DFT results

α-calcium fluoride, at p = 4 GPa by DFT-PBEsol -> arithmetic mean of the Voigt and Reuss shear moduli 46.03 GPa, Hill-averaged Young's modulus 120.4 GPa, C$_{11}$ 188.2 GPa, C$_{12}$ 62.98 GPa, C$_{44}$ 37.40 GPa [measured: CaF2 (Fm-3m) at ambient pressure: Young's modulus 103 GPa, C11 164.2 GPa (298 K, adiabatic), C12 44.8 GPa (single crystal), C44 33.8 GPa (298 K, ultrasonic pulse superposition); CaF2 (fluorite, Fm-3m) at ambient pressure: shear modulus 41.8 GPa]
scheelite-type barium tungstate [I4$_1$/a, no. 88] by DFT-PBEsol -> arithmetic mean of the Voigt and Reuss shear moduli 25.09 GPa, Hill-averaged Young's modulus 66.47 GPa, C$_{11}$ 98.06 GPa, C$_{12}$ 59.62 GPa, C$_{13}$ 44.00 GPa, C$_{33}$ 83.09 GPa